Calculated properties

According to vdW-DF-C09, PtCuAl₂ in P-6m2 has a formation energy of -0.41 eV per atom.

Experimentally, Tl2SiF6 (Fm-3m) has a density of 5.72 g/cm³ and a = 8.563 Å (293 K, powder X-ray diffraction). At the GGA-PBEsol level, thallium(I) hexafluorosilicate in Fm-3m shows a density of 6.175 g/cm³, a mean distance to the nearest neighbour of 1.997 Å, a lattice constant a of 8.399 Å and a mean distance from the Tl site to its 12 nearest neighbours of 2.995 Å.